First-principles data

When tetragonal BiN2U2 (I4/mmm) is calculated with DFT (r2SCAN), the energy of formation is -1.41 eV per atom.
When cubic Ag2InMg (Fm-3m) is calculated with DFT (r2SCAN), the energy of formation is -0.16 eV per atom.
We ran DFT (r2SCAN) on hexagonal IrZn (P-6m2) and found that its shear modulus is 111 GPa and its Young's modulus is 287 GPa.
When trigonal CdO6SnTe (P312) is calculated with HSEsol, of the electrons alone, at long wavelengths, the birefringence is 0.138 and the refractive index is 1.904.
We ran hybrid DFT (HSE06) on Ga4TiO8 (C2/m) and found that its calculated band gap is 4.31 eV.
When tetragonal Al2GeTe (I-42d) is calculated with Boltzmann equation in r2SCAN, the share of the lattice thermal conductivity that is tunnelling between modes at 300 K by the Boltzmann equation in r2SCAN is 1.00 %, the ratio of the best direction's lattice thermal conductivity to the worst's at 300 K by the Boltzmann equation in r2SCAN is 1.06, the lattice thermal conductivity in its worst direction at 300 K by the Boltzmann equation in r2SCAN is 21.46 W/(m K), the mean width of the phonons, as a share of their frequency, at 300 K by the Boltzmann equation in r2SCAN is 0.70 % and the mean lattice thermal conductivity at 300 K by the Boltzmann equation in r2SCAN is 22.35 W/(m K).
We ran r2SCAN+rVV10 on a (112) slab of tetragonal SiSe2 (silicon(IV) selenide) (I-42d) and found that its surface energy is 0.72 J/m².
When rhombohedral BiFeO3 (R3c) is calculated with r2SCAN+U, an upper bound, the barrier to reversing the polarisation is 61.8 meV per atom.
We ran r2SCAN+rVV10 on tetragonal Ag2GeTe4Zn (I-4) and found that its lattice thermal conductivity along a at 300 K by the Boltzmann equation in r2SCAN is 1.28 W/(m K), its lattice thermal conductivity along b at 300 K by the Boltzmann equation in r2SCAN is 1.28 W/(m K), its lattice thermal conductivity along c at 300 K by the Boltzmann equation in r2SCAN is 1.21 W/(m K), its free path beyond which half of the heat is carried at 300 K by the Boltzmann equation in r2SCAN is 45.4 nm, its mean lattice thermal conductivity with one isotope of each element at 300 K by the Boltzmann equation in r2SCAN is 1.27 W/(m K) and its share of the heat-carrying phonons' scattering that is by four-phonon collisions at 300 K by the Boltzmann equation in r2SCAN is 26.6 %.
When tetragonal ordered In0.5Al0.5Se (I4/mcm) (temperature: 300) is calculated with Boltzmann equation in the hybrid HSE06 (remark: without scattering by electrons), the mean lattice thermal conductivity at 300 K by the Boltzmann equation in HSE06 is 1.49 W/(m K), the lattice thermal conductivity in its worst direction at 300 K by the Boltzmann equation in HSE06 is 0.50 W/(m K) and the ratio of the best direction's lattice thermal conductivity to the worst's at 300 K by the Boltzmann equation in HSE06 is 6.99.
When rhombohedral C3Hf2Ti2 (R-3m) is calculated with DFT (r2SCAN) (remark: the magnetic order is undecided), the largest atomic moment is 0.06 μB, the magnetisation is 0.03 T, the size of the spin polarisation at Fermi level is 34 % and the lead of parallel spins over the best other order is 1 meV per magnetic atom.
When βII-trilithium vanadate is calculated with r2SCAN+rVV10, the shear modulus is 36 GPa and the Young's modulus is 93 GPa.
When monoclinic O8Sr2Ti3 (C2/m) is calculated with hybrid DFT (HSE06) (remark: without LO-TO splitting), the top optical phonon is 707 cm⁻¹.
When hexagonal HfNi6Ta (P-6m2) is calculated with DFT (r2SCAN), the spin polarisation of the current, negative for the minority spin is 0.00 %, the lowest plasma frequency of any direction is 2.58 eV, the highest plasma frequency of any direction is 4.05 eV, the resistivity times mean free path is 19.0 10⁻¹⁶ Ω m², the resistivity times mean free path, along the best axis is 9.9 10⁻¹⁶ Ω m² and the resistivity times mean free path, along the worst axis is 35.3 10⁻¹⁶ Ω m².
When hexagonal AuBaSi (P-6m2) is calculated with r2SCAN, with independent particles, the film's extinction coefficient k at 365 nm is 1.29 and the film's refractive index n at 365 nm is 1.99.
We ran DFT (r2SCAN) on monoclinic InIrO4 (P2/c) and found that its states at Fermi level is 0.369 per eV per atom.
We ran G0W0 from r2SCAN on orthorhombic distrontium silicide (start: r²SCAN) and found that its least direct gap by G0W0 from r2SCAN is 0.93 eV and its excess of the least direct gap over the band gap by G0W0 from r2SCAN is 0.00 eV.
When monoclinic Cl8Fe2Mn (C2/m) is calculated with r2SCAN+U+rVV10, the bulk modulus is 21 GPa.
We ran linear response in r2SCAN on hexagonal InN2Y3 (P63/mmc) and found that its electron-phonon coupling λ is 0.55.
As measured, GeS2 (Fdd2) has a refractive index of 2.3 (orthorhombic, single crystal, greatest principal value, yellow light). When orthorhombic germanium(IV) sulfide is calculated with r2SCAN, of the electrons alone, at long wavelengths, the birefringence is 0.197 and the refractive index is 2.200.
We ran HSE06 with spin-orbit coupling on Bi2Te (P-3m1) and found that its band gap by HSE06 with spin-orbit coupling is 0.00 eV and its topological band gap by HSE06 is 0.00 eV.
We ran rev-vdW-DF2 on tetragonal N2TeTh2 (I4/mmm) and found that its net moment is 0.00 μB per atom.
When MgHfO3 (R3c) is calculated with QSGW, the calculated band gap is 8.78 eV.
When tetragonal Al4Mo2Zr (I4/mmm) is calculated with DFT (r2SCAN), the net moment is 0.00 μB per atom.
We ran Meep, on r2SCAN on orthorhombic Ag2In5Sr (Immm) and found that its wire-grid extinction ratio at 365 nm is 25.4 dB and its wire-grid transmittance at 365 nm is 72 %.
When orthorhombic C4GaTa6 (Cmcm) is calculated with DFT (r2SCAN), the plasma energy in r2SCAN is 3.20 eV, the resistivity at 300 K of a square wire 8 nm wide in r2SCAN is 73.6 μΩ cm, the phonon-limited resistivity at 77 K by Ziman's formula in r2SCAN is 9.94 μΩ cm, the Drude lifetime of the electrons at 300 K in r2SCAN is 7.3 fs, the rise of the phonon-limited resistivity with temperature at 300 K is 0.398 % per K and the ratio of the highest to the lowest resistivity by direction in r2SCAN is 1.53.
When MgGa2S4 (C2/c) is measured, the volume is 20.81 Å³/atom (diffraction). When MgGa2S4 (R-3m) is calculated with r2SCAN+rVV10, the volume is 20.6 Å³ per atom.
When chalcopyrite ZGP (gap: own, wavelength: 193, period: 100, width: 30, height: 150) is calculated with Meep, on r2SCAN+rVV10, the wire-grid extinction ratio at 193 nm is 20.7 dB and the wire-grid transmittance at 193 nm is 36 %.
Experimentally, Bi2Se7Sn4 (cubic, Fm-3m) has a density of 6.581 g/cm³ (calculated from X-ray cell). We ran r2SCAN+rVV10 on monoclinic Bi2Se7Sn4 (C2/m) and found that its density is 6.49 g/cm³, its energy above competing phases is 58 meV/atom, its cohesive energy is 3.32 eV/atom and its states at Fermi level is 0.06 per eV per atom.
We ran AMSET without the carriers' screening of phonons (r2SCAN's bands fitted to HSE06's, with spin-orbit coupling) on rhombohedral ordered ZnTe0.5Se0.5 (R3m) and found that its share of polar phonons in the pure crystal's scattering of holes at 900 K is 93 %, its ratio of the best axis's peak power factor with holes at 900 K by AMSET to the worst axis's at that doping is 4.4, its peak power factor with holes at 900 K by AMSET along the best axis is 11.4 μW/(cm K²), its conductivity with 10¹⁹ holes per cm³ at 900 K by AMSET is 28 S/cm and its mobility with 10¹⁹ holes per cm³ at 900 K by AMSET is 17 cm²/(V s).
Measurements on ZnS (zincblende, F-43m) find an electronic permittivity of 5. We ran r2SCAN with independent particles and HSE06's gap on 4H-ZnS (P63mc) and found that its Abbe number is 20.1, its spread of the onset of absorption between polarisations is 0.04 eV, its electronic permittivity by independent particles is 5.20, its limiting solar efficiency of a film 500 nm thick is 1.5 % and its absorption coefficient at 589 nm is 0.00 per μm.
When orthorhombic Ca2PtZn (Amm2) is calculated with DFT (r2SCAN), the root-mean-square Fermi velocity is 5.78 10⁵ m/s, the plasma frequency along a is 5.34 eV, the plasma frequency along b is 3.81 eV and the plasma frequency along c is 3.46 eV.